Simulation summary

Crystal	Space group	System	Method	Remark	Result	observed
CsBa2SnS4Cl	P21/c	-	vdW-DF-cx	-	formation energy per atom -1.7 eV atom⁻¹	-
ulexite (NaCaB5O6(OH)6·5H2O)	-	-	RPBE	-	formation energy per atom -1.5 eV atom⁻¹	-
ZnAs2 (zinc diarsenide)	P21/c, No. 14	-	HSEsol	-	calculated electronic band gap 0.9 eV	band gap = 0.92 eV
Zn2In2S5	R3m	-	r2SCAN meta-GGA	-	volume 22 A^3/atom	volume = 22.00 Å³/atom (diffraction)
corundum-type Mg4Ta2O9	-	-	DFT-LDA	the highest of several in any direction	long-wavelength LO phonon frequency ω_LO 810 cm^-1	-
S4 Ta1 Tl3	I-43m, No. 217	-	vdW-DF3-opt2	-	volume 28 A^3/atom	volume = 28.20 Å³/atom (diffraction)
BaSrTi2O6	Fm-3m	-	HSEsol	-	volume 12 A^3/atom	-
Heusler Ni2TiIn	-	-	vdW-DF3-opt2	-	formation energy per atom -0.4 eV atom⁻¹	formation enthalpy = -114 kJ/mol (298 K, direct reaction calorimetry)
geikielite (magnesium titanate)	-	-	vdW-DF2	-	isotropic shear modulus 81.8 GPa; aggregate Young's modulus 208 GPa; effective isotropic Poisson ratio 0.273; single-crystal elastic constant C11 300 GPa; single-crystal elastic constant C12 121 GPa; single-crystal elastic constant C13 74.3 GPa	-
2H-tin disulfide	P-3m1, No. 164	on the r2SCAN+rVV10 structure	r2SCAN meta-GGA	-	high-frequency dielectric constant 6.72	electronic permittivity = 7.6 (in the basal plane, infrared reflectivity)
C2 Ge1 Ti3	P63/mmc, No. 194	-	optB86b-vdW	without LO-TO splitting	ω_max(Γ) 669 cm^-1	highest zone-centre phonon = 664 cm⁻¹ (highest Raman-active mode, A1g, Raman spectroscopy)
LiNiPO4 (lithium nickel phosphate)	Pnma, No. 62	-	PBE0	without LO-TO splitting	ω_max(Γ) 1160 cm^-1	-
monoclinic Sr2CaWO6	-	-	HSE06+D3	-	calculated minimum direct energy gap 4.81 eV	band gap = 3.51 eV (double perovskite, powder, optical gap quoted from earlier work)
inverse spinel CuFe2O4	Imma	-	r2SCAN meta-GGA	-	a 5.771 Å; unit-cell edge length b 5.744 Å; cell parameter along the c axis 8.838 Å	-
demicheleite-(Br) (bismuth sulfobromide)	Pnma, No. 62	on the r2SCAN+rVV10 structure	QSGW	-	calculated minimum direct energy gap 3.41 eV	BiSBr (Pnma): smallest direct gap = 2.03 eV (film, photothermal deflection spectroscopy)
V6O13 (hexavanadium tridecaoxide)	C2/m, No. 12	-	revPBE+D3	-	magnetic moment per atom 0.2 μB per atom	-